DFT-PBEsol run on HfZrZnIn (space group P4mm) (remark: without LO-TO splitting) finished: highest phonon wavenumber at q = 0 (without LO–TO splitting) = 199 cm-1
DFT-HSE06 run on Ba2IrPdO6 (space group Fm-3m), on the lattice of Ba2IrNiO6 finished: magnetic moment per atom = 0.50 Bohr magnetons per atom
DFT-r2SCAN run on Ir2Si (space group Fm-3m, no. 225) finished: density of states N(E) averaged over approximately EF ± 0.2 eV = 0.779 states/eV per atom, average band velocity magnitude at EF = 6.801 10⁵ m/s, direction-averaged Drude plasma frequency = 9.159 eV, orientationally averaged ρλ figure of merit = 5.189 10⁻¹⁶ Ω m²
SevenNet-0 (machine-learned potential) run on barium dicarbide (space group C2/c, no. 15) (remark: doubtful: it relaxed to a cell whose proportions differ from the given one's by over 8%) finished: atomic volume = 23.6 Å3/atom
DFT-r2SCAN run on B7P2As3Sb2 (space group R3m, no. 160), +2.4% equibiaxial strain in (11-20) (remark: doubtful: two programs disagree under PBEsol) finished: E(ε) − E(0) = 16.99 meV atom⁻¹
MACE-MPA-0 (machine-learned potential) run on rutile tin(IV) oxide, under uniaxial strain of -3% in the [001] direction (remark: without LO-TO splitting) finished: highest phonon wavenumber at q = 0 (without LO–TO splitting) = 713 cm-1; vs expt.: unstrained SnO2 (rutile, P42/mnm): highest zone-centre phonon 779.5 cm⁻¹ (powder, 80 K, Raman spectroscopy)
DFT-PBEsol run on AgGaAl5 (space group P4/mmm) (remark: without LO-TO splitting) finished: highest phonon wavenumber at q = 0 (without LO–TO splitting) = 297 cm-1
optPBE-vdW run on Sn2NbTe6 (space group C2/m, no. 12) finished: density of states N(E) averaged over approximately EF ± 0.2 eV = 0.574 states/eV per atom
DFT-HSE06 run on InAl2Sn (space group Fm-3m, no. 225) finished: computed energy gap = 0.00 eV
HSE06+D3 run on AgBS2 (space group C2/c, no. 15), -2% equibiaxial strain in (001) finished: computed minimum direct band gap = 2.992 eV, E(ε) − E(0) = 4.778 meV atom⁻¹, average in-plane stress (σxx + σyy)/2 (tensile > 0) = -1.881 GPa
DFT-r2SCAN run on TiSi2O6 (space group P-31m, no. 162) finished: a = 4.579 Å, c = 4.266 Å, ρ_calc = 4.287 g/cm^3, mean nearest-neighbor separation = 1.797 Å
MACE-MPA-0 (machine-learned potential) run on ordered ScSb0.2P0.8 (space group Immm, no. 71), using the Y5SbP4 cell parameters (remark: without LO-TO splitting) finished: highest phonon wavenumber at q = 0 (without LO–TO splitting) = 264 cm-1